Simulation summary

HSE run on TaZn₇ (space group Fm3̄m) finished: formation energy = -0.01 eV per atom
r²SCAN run on Sn₃CdS₄ (space group Pm3̄m), biaxially strained by -2.4% in the (001) plane finished: density = 5.505 g/cm³, mean distance to the nearest neighbour = 2.792 Å, shortest distance from Sn to its first shell of neighbours = 2.792 Å, longest distance from Sn to its first shell of neighbours = 2.886 Å, strain normal to the (001) plane = 0.884 %
PET-OMat-S (machine-learned potential) run on MoPt₄Ni₃ (space group I4/mmm) finished: formation energy = -0.17 eV per atom
WC run on Li₄HF₃ (space group Pm3̄m), -1.5% [111] uniaxial strain finished: computed smallest direct gap = 6.838 eV
r²SCAN run on Al₅AgSeS₇ (space group R3m) finished: hole mass (harmonic mean over directions) = 0.991 m_e
SevenNet-0+D3(BJ) (machine-learned potential) run on C₄H₆N₂S₂Sn (space group Pmmn), at a pressure of 1 GPa finished: volume = 12.3 Å³ per atom; vs experimental value: C4H6N2S2Sn (Pmmn) at ambient pressure: volume = 13.92 Å³/atom (174 K, diffraction)
r2SCAN+rVV10 run on MoSn3S7Te (space group P3m1) finished: density of states within about 0.4 eV of the Fermi level = 0.364 states/eV per atom
TASK run on InSnCrCl₆ (space group P3) finished: largest spin moment on one atom = 2.958 μB